At the r2SCAN level, rhombohedral AgF$_{3}$Hg (space group No. 161) shows a computed VBM–CBM gap of 0.33 eV.
According to HSE06, tetragonal Ga$_{2}$SnTe (space group No. 122) has a computed VBM–CBM gap of 0.60 eV.
At the HSE06 level, rhombohedral Al$_{2}$B$_{2}$CdO$_{7}$ (space group No. 155) shows a computed VBM–CBM gap of 5.42 eV.
According to HSE06, orthorhombic As$_{2}$CdSr$_{2}$ (space group No. 36) has a computed VBM–CBM gap of 1.25 eV.
At the HSE06 level, Ba5Bi2O2 (space group C2/m) shows a computed VBM–CBM gap of 1.44 eV.
At the r2SCANh level, tetragonal CuO$_{6}$Ra$_{2}$Te (space group No. 139) shows a computed VBM–CBM gap of 2.13 eV.
According to r2SCAN, hexagonal AcFe$_{2}$H$_{6}$ (space group No. 191) has a computed VBM–CBM gap of 0.00 eV.
According to r2SCAN+U, double perovskite La$_{2}$MnO$_{6}$Ti has a computed VBM–CBM gap of 2.22 eV.
According to r2SCAN, BaCaSn2O6 (space group No. 123) has a computed VBM–CBM gap of 2.02 eV.
At the r2SCAN+rVV10 level, triclinic BrCuP$_{4}$S$_{3}$ (space group No. 2) shows a computed VBM–CBM gap of 2.02 eV.
At the r2SCAN level, hexagonal BiCeH$_{2}$Ni (space group No. 194) shows a computed VBM–CBM gap of 0.00 eV.
At the GW (G0W0@r2SCAN) level, monoclinic C$_{6}$F$_{8}$ (space group No. 14) shows a computed VBM–CBM gap of 6.64 eV.
At the HSE06 level, Sc2TeSe2 (space group C2/m) shows a computed VBM–CBM gap of 0.73 eV.
According to HSE06, rhombohedral ordered ZnSe$_{0.75}$S$_{0.25}$ (space group No. 160) has a computed VBM–CBM gap of 2.48 eV.
At the HSE06 level, Bi2Al4O9 (space group Pbam) shows a computed VBM–CBM gap of 4.10 eV.
According to r2SCAN+rVV10, monoclinic Al$_{2}$H$_{4}$Mg$_{2}$O$_{9}$Si (space group No. 4) has a computed VBM–CBM gap of 5.97 eV.
At the HSE06 level, LaAsSe3 (space group Pna21) shows a computed VBM–CBM gap of 1.59 eV.
According to r2SCAN, SrGa4 (space group I4/mmm) has a computed VBM–CBM gap of 0.00 eV.
At the HSE06 level, CuPS (space group Pbcn) shows a computed VBM–CBM gap of 1.59 eV.
At the HSE06 level, monoclinic calcium ferrate(IV) (space group No. 14) shows a computed VBM–CBM gap of 0.90 eV.
At the HSE06 level, tetragonal Co$_{2}$K$_{4}$O$_{5}$Rb$_{2}$ (space group No. 136) shows a computed VBM–CBM gap of 2.94 eV.
At the HSE06 level, orthorhombic AgCu$_{2}$PS$_{4}$ (space group No. 31) shows a computed VBM–CBM gap of 2.43 eV.
At the G0W0 with spin-orbit coupling level, cubic perovskite BZO shows a computed VBM–CBM gap of 5.15 eV. Measurements on it find a band gap of 5.0 eV (perovskite, powder, optical spectroscopy).
According to GW (G0W0@HSE06), triclinic ordered GeSe$_{0.25}$S$_{0.75}$ (space group No. 2) has a computed VBM–CBM gap of 1.94 eV.
According to HSE06, monoclinic AsBeGeP (space group No. 9) has a computed VBM–CBM gap of 1.37 eV.
At the HSE06 level, monoclinic AsSeSi (space group No. 12) shows a computed VBM–CBM gap of 1.59 eV.
At the HSE06 with spin-orbit coupling level, monoclinic Cu$_{2}$In$_{2}$MgS$_{5}$ (space group No. 8) shows a computed VBM–CBM gap of 1.25 eV.
According to HSE06, rhombohedral B$_{2}$LuO$_{6}$Sc (space group No. 148) has a computed VBM–CBM gap of 6.59 eV.
According to r2SCAN, monoclinic B$_{2}$Ni$_{5}$ (space group No. 15) has a computed VBM–CBM gap of 0.00 eV.
According to r2SCAN, Zn2TiON2 (space group P21) has a computed VBM–CBM gap of 2.90 eV.
At the HSE06 level, orthorhombic SeSiY$_{2}$ (space group No. 63) shows a computed VBM–CBM gap of 0.00 eV.
At the rev-vdW-DF2 level, trigonal magnesium ditelluride (space group No. 164) (no spin) shows a computed VBM–CBM gap of 0.00 eV.